Formula & Symmetry & System & Theory & Remark & Result & experiment \\
\hline
niobium gallium carbide (Nb3GaC) & Cmcm & - & r2SCAN & - & density 8.05 g/cm³; energy above competing phases -26 meV/atom; cohesive energy 6.53 eV/atom; states at Fermi level 0.46 per eV per atom & - \\
Ca5(BO3)3F & Cm & - & HSE06 & - & computed least direct gap 6.04 eV & - \\
rhombohedral perovskite BiAlO3 & - & - & r2SCANh & - & net moment 0.00 μB per atom & - \\
K2B4O7 & P-1 & - & HSE06 & - & computed band gap 6.64 eV & - \\
Rb2Ba2O3 & C2/m & (001) surface & r2SCAN & - & surface energy 0.17 J/m² & - \\
Ir4ZnB3 & Pmmm & - & r2SCAN & - & net moment 0.00 μB per atom & - \\
cobalt zinc silicide (Co2ZnSi) & P4/mmm & - & r2SCAN & - & computed band gap 0.00 eV & - \\
ordered Hf0.25Ti0.75N & R-3m & - & r2SCAN & - & energy of formation -1.90 eV per atom & - \\
wurtzite LaN & - & - & r2SCAN+rVV10 & - & shear modulus 20 GPa; Young's modulus 57 GPa & - \\
cadmium manganese sulfide (Cd3MnS4) & P-43m & (331) surface & r2SCAN & may be polar & surface energy 0.63 J/m² & - \\
potassium gold phosphide (K2AuP) & Cmcm & - & r2SCAN+rVV10 & - & net moment 0.00 μB per atom & - \\
(20-23)-oriented hexagonal MnTe surface & - & - & r2SCAN & - & ionization potential 4.81 eV & MnTe (P63mc): ionisation energy = 5 eV (film, UPS work function plus XPS valence-band maximum) \\
As2TeS2 & C2 & - & r2SCAN+rVV10 & - & bulk modulus 19 GPa & - \\
Th2OsSn & P21/m & - & r2SCAN+rVV10 & - & volume 27.1 Å³ per atom & - \\
cesium copper manganese chloride (Cs2CuMnCl6) & C2/m & - & r2SCANh & - & energy of formation -1.74 eV per atom & - \\
NaSbP2S6 & P21 & - & r2SCAN & - & computed band gap 2.46 eV & - \\
SrMgH4 & Cmc21 & - & the RPA on a reaction (on r2SCAN's orbitals) & - & energy to give off H2 by the RPA 0.95 eV per molecule & - \\
Ga4SbAs3 & P-43m & - & HSE06, with r2SCAN's spin-orbit correction & - & computed band gap in the cell 0.69 eV & GaAs0.75Sb0.25 (alloy, F-43m): band gap = 1.08 eV (film, 300 K, photoemission) \\
gallium titanium nitride (GaTi3N2) & P6_3/mmc & - & r2SCAN & - & density 5.68 g/cm³; energy above competing phases 21 meV/atom; cohesive energy 5.93 eV/atom; states at Fermi level 0.58 per eV per atom & - \\
Th2Mn2Co15 intermetallic & R-3m & (10-11) surface & r2SCAN & - & work function 3.78 eV & - \\
ordered Ga1.5Al0.5O3 & R-3 & - & r2SCAN & - & energy of formation -2.37 eV per atom & - \\
tetragonal zircon BiVO4 & I41/amd & - & HSE06 & - & energy of formation -1.97 eV per atom & - \\
Bi3SeS2 & P-3m1 & - & r2SCAN+D4 & - & volume 28.7 Å³ per atom & - \\
Cs2MoI6 & Fm-3m & - & r2SCAN+rVV10 & - & volume 41.2 Å³ per atom & - \\